Computed values

crystal & space group & case & theory & computed smallest direct gap [eV] & lab value \\
\hline
Rb₂SnO₂ & P2₁2₁2₁, #19 & - & PBE0@PBE & 3.780 & - \\
Ga₃PAs₂ & P3m1, #156 & (112̄0) slab, 5.9 Å film & PBE0@PBE & 1.929 & - \\
4H-CdI₂ & P6₃mc, #186 & 2D sheet, 3 layers & PBEsol+D3(BJ) & 2.404 & CdI2 (P63mc): smallest direct gap 3.8 eV (at an unstated temperature, by optical reflectivity, on a single crystal) \\
InGaAlAs₃ & - & (112̄0)-oriented film, about 8 Å thick (on the ordered crystal's own axes), with P for the outermost As & PBE+D3 & 1.416 & - \\
CaI₂ & Pnnm, #58 & (001) slab, 11.4 Å film & LDA & 3.204 & - \\
wurtzite CdS & - & (112̄0) slab, 6.3 Å film & PBE0@PBE & 3.605 & bulk CdS (P63mc): band gap 2.4 eV (bulk) \\
ordered WSe₁.₅Te₀.₅ & C2/m, #12 & 2D sheet, 1 layer & r²SCAN+D3(BJ) & 1.548 & - \\
InAlS3 & Cm & - & PBEsol+D3(BJ) & 1.835 & - \\
Zn₂SO & Cm, #8 & (010) slab, 5.2 Å film & PBE & 2.244 & - \\
Cu₂SnS₃ & Cc, #9 & (010) slab, 11.4 Å film & r²SCAN+rVV10 & 0.275 & - \\
Sb2Te3 & R-3m & sheet, 1 layer & HSE06 & 1.237 & - \\
SrCeO₃ & P3m1, #156 & - & HSE06 & 3.542 & - \\